Formula & Space group & Case & Theory & Cell volume per atom [Å3/atom] & observed \\
\hline
Ba$_2$ZrPbO$_6$ & P4/mmm, No. 123 & 33% unlike-species pairs, P4/mmm ordering & PET-OMAD-S (machine-learned potential) & 15.2 & - \\
rhombohedral germanium(II) telluride & - & uniaxial [11$\bar{2}$0] strain of +1.5% & DFT-PBE & 28.0 & unstrained GeTe (Fm-3m): volume 27.27 Å³/atom (diffraction) \\
Ba$_2$LaTaO$_6$ & R$\bar{3}$, No. 148 & (0001) in-plane biaxial strain of +1% & DFT-PBEsol & 16.2 & - \\
KYAg$_{10}$ & P6/mmm, No. 191 & uniaxial [1$\bar{1}$00] strain of +0.8% & DFT-PBEsol & 20.3 & - \\
PrCuO2 & R-3m & +2% uniaxial strain along [1-100] & PET-OMat-S (machine-learned potential) & 18.0 & unstrained PrCuO2 (R-3m): volume 17.34 Å³/atom (diffraction) \\
MgZn$_2$Te$_3$ & Imm2, No. 44 & (001) in-plane biaxial strain of +2% & DFT-PBEsol & 30.1 & - \\
BaMnSb2 & I4/mmm & -1.2% biaxial strain in the (100) plane & DFT-PBEsol & 28.3 & unstrained BaMnSb2 (I4/mmm): volume 31.22 Å³/atom (diffraction) \\
Pt$_3$CoGe$_2$Si$_2$ & Pm, No. 6 & - & DFT-PBE & 15.3 & - \\